When CdMg3Se2S2 (Cm) (periodic 1/1 multilayer) is calculated with r2SCAN, the mean Se–neighbor distance (4 nearest neighbors) is 2.566 Å and the mean S–neighbor distance (4 nearest neighbors) is 2.502 Å.
When ZrSnHf2O8 (Cmmm) (1 + 1 superlattice) is calculated with PBEsol (remark: doubtful: it includes the strain energy of another functional's geometry), the formation energy per atom is -3.04 eV per atom.
When KLaBi (Imm2) is calculated with PBE, the density of states N(E) averaged over approximately EF ± 0.4 eV is 0.646 states/eV per atom.
When LiScSeS (P3m1) (periodic 2/2 multilayer) is calculated with PET-MAD-S 1.6 (machine-learned potential), the G_Hill is 15.92 GPa, the Hill Young's modulus EH is 43.58 GPa and the VRH Poisson's ratio is 0.368.
When As2FeGaO6 (R3m) is calculated with PBE (remark: not the ground state), the magnetization M is 0.50 μB/atom.
When La4BiSbO4 (P4/nmm) (2 + 2 superlattice) is calculated with PBEsol, the average volume per atom is 22.5 A^3/atom.
We ran PET-OMAD-S (machine-learned potential) on Ti2Zr2SiGe (C2/m) (2 + 2 superlattice) and found that its G_Hill is 64.67 GPa and its Hill Young's modulus EH is 164.2 GPa.
We ran PET-MAD-S 1.6 (machine-learned potential) on HfSnH4 (R-3m) and found that its average volume per atom is 11.0 A^3/atom.
We ran PBEsol on Pb2HfTiN4 (Pmc21) (periodic 2/2 multilayer) and found that its Debye temperature from elastic wave velocities is 262.4 K.
When a freestanding sheet of BiSbTe3 (bilayer, 180° twist, Te on top of Te) is calculated with HSE06, the calculated minimum direct band gap is 1.137 eV.
We ran MACE-MPA-0 (machine-learned potential) on LiSbSe2 (Pmmn) and found that its bulk modulus is 31 GPa.
When BaSrHfZrO6 (F-43m) (1 + 1 superlattice) is calculated with PBEsol, the density is 6.888 g/cm3, the average nearest-neighbour interatomic distance is 2.238 Å, the unit-cell edge length a is 8.289 Å, the mean Hf–neighbor distance (6 nearest neighbors) is 2.062 Å and the mean Zr–neighbor distance (6 nearest neighbors) is 2.082 Å.
We ran PBEsol on HgAlGaS4 (P2) (periodic 2/2 multilayer) (remark: doubtful) and found that its harmonic average of the effective mass of holes over crystal directions is 0.447 mₑ.
We ran r²SCAN+rVV10 on a sheet of WTe2 and found that its conduction band minimum below the vacuum level is 3.72 eV.
When Ga3AlN2SbP (Cm) (periodic 1/1 multilayer) is calculated with PBEsol, the calculated electronic band gap is 0.00 eV.
We ran MACE-MPA-0 (machine-learned potential) on orthorhombic PtSi (Pnma) and found that its average volume per atom is 15.2 A^3/atom. When it is measured, the volume is 14.95 Å³/atom (diffraction).